Computed values

Zn2CdS3 (space group Cmc21) / DFT-PBE / orientationally averaged electronic relative permittivity ε_r,∞ 5.951 / isotropically averaged refractive index n(λ → ∞) 2.439
RbKPtCl6 (space group F-43m) / DFT-PBE / orientationally averaged electronic relative permittivity ε_r,∞ 3.331 / isotropically averaged refractive index n(λ → ∞) 1.825 / n_e − n_o 0.000
BaSrH3NO6 (space group P-6) / DFT-PBEsol / orientationally averaged electronic relative permittivity ε_r,∞ 2.956 / isotropically averaged refractive index n(λ → ∞) 1.719 / n_e − n_o -0.068
CaMg3F8 (space group Pm-3m) / DFT-PBE / orientationally averaged electronic relative permittivity ε_r,∞ 2.163 / isotropically averaged refractive index n(λ → ∞) 1.471 / n_e − n_o 0.000
InGaAlP3 (space group P3m1) / DFT-PBE (remark: doubtful) / orientationally averaged electronic relative permittivity ε_r,∞ 10.05
ScHgGaO4 (space group R3m) / DFT (LDA) (remark: doubtful) / orientationally averaged electronic relative permittivity ε_r,∞ 5.816 / isotropically averaged refractive index n(λ → ∞) 2.412
MgCdF4 (space group P4/mmm) / DFT-PBEsol / orientationally averaged electronic relative permittivity ε_r,∞ 2.501 / isotropically averaged refractive index n(λ → ∞) 1.581 / n_e − n_o 0.010
Na4MoWO8 (space group F-43m) / DFT-PBEsol / orientationally averaged electronic relative permittivity ε_r,∞ 2.902 / isotropically averaged refractive index n(λ → ∞) 1.704 / n_e − n_o 0.000
CeHf3O8 (space group Pm-3m) / DFT-PBEsol / orientationally averaged electronic relative permittivity ε_r,∞ 5.976 / isotropically averaged refractive index n(λ → ∞) 2.445 / n_e − n_o 0.000
Cd2HF3 (space group Pn-3m) / DFT-r2SCAN / orientationally averaged electronic relative permittivity ε_r,∞ 3.314 / isotropically averaged refractive index n(λ → ∞) 1.821 / n_e − n_o 0.000
Cd3ZnTeS3 (space group R3m) / DFT-PBEsol (remark: doubtful) / orientationally averaged electronic relative permittivity ε_r,∞ 7.590 / isotropically averaged refractive index n(λ → ∞) 2.755
Ti3SiC4 (space group P-43m) / DFT-PBEsol (remark: doubtful: the k-mesh, or the interpolation on it, may be too coarse) / orientationally averaged electronic relative permittivity ε_r,∞ 16.16 / isotropically averaged refractive index n(λ → ∞) 4.020
BaSrTe2O6 (space group Pm) / DFT-PBEsol / orientationally averaged electronic relative permittivity ε_r,∞ 4.362 / isotropically averaged refractive index n(λ → ∞) 2.088
Al3BP4 (space group P-43m) / DFT-PBEsol (remark: doubtful) / orientationally averaged electronic relative permittivity ε_r,∞ 9.593 / isotropically averaged refractive index n(λ → ∞) 3.097
MgCdSn2O6 (space group R3) / DFT-PBEsol / orientationally averaged electronic relative permittivity ε_r,∞ 4.372
CdMg2ZnS2Se2 (space group Cmm2) / DFT-PBEsol / orientationally averaged electronic relative permittivity ε_r,∞ 5.512 / isotropically averaged refractive index n(λ → ∞) 2.348
rutile zinc fluoride / r2SCAN+D4 / orientationally averaged electronic relative permittivity ε_r,∞ 2.418 / isotropically averaged refractive index n(λ → ∞) 1.555 / n_e − n_o 0.032; vs experimental value: refractive index 1.497 (rutile, single crystal)
GaAl5AsP5 (space group Pmm2) / DFT-PBE / orientationally averaged electronic relative permittivity ε_r,∞ 8.766 / isotropically averaged refractive index n(λ → ∞) 2.961
akimotoite (magnesium metasilicate) / DFT-PBEsol / orientationally averaged electronic relative permittivity ε_r,∞ 3.160 / isotropically averaged refractive index n(λ → ∞) 1.778 / n_e − n_o -0.035; vs experimental value: MgSiO3 (Pbca): electronic permittivity 2.66 (along c, 60 K, polarised infrared reflectance); MgSiO3 (clinoenstatite, P21/c): refractive index 1.66 (at 589 nm); MgSiO3 (enstatite, Pbca): size of the birefringence 0.01 (at 589 nm)
Sc2AlInN4 (space group Pmm2) / DFT-PBE / orientationally averaged electronic relative permittivity ε_r,∞ 8.294
NaLi3I4 (space group Pm-3m) / DFT-PBEsol / orientationally averaged electronic relative permittivity ε_r,∞ 4.052 / isotropically averaged refractive index n(λ → ∞) 2.013 / n_e − n_o 0.000
ilmenite-type magnesium metagermanate (space group R-3) / DFT-PBEsol / orientationally averaged electronic relative permittivity ε_r,∞ 3.612 / isotropically averaged refractive index n(λ → ∞) 1.901 / n_e − n_o -0.093; vs experimental value: MgGeO3 (phase not stated): refractive index 1.755 (at 589 nm, middle principal value)
cubic zinc sulfide / DFT-PBEsol / orientationally averaged electronic relative permittivity ε_r,∞ 6.068; vs experimental value: electronic permittivity 5.07 (zincblende)
ScAlB2N4 (space group Pm) / DFT-r2SCAN / orientationally averaged electronic relative permittivity ε_r,∞ 5.627 / isotropically averaged refractive index n(λ → ∞) 2.372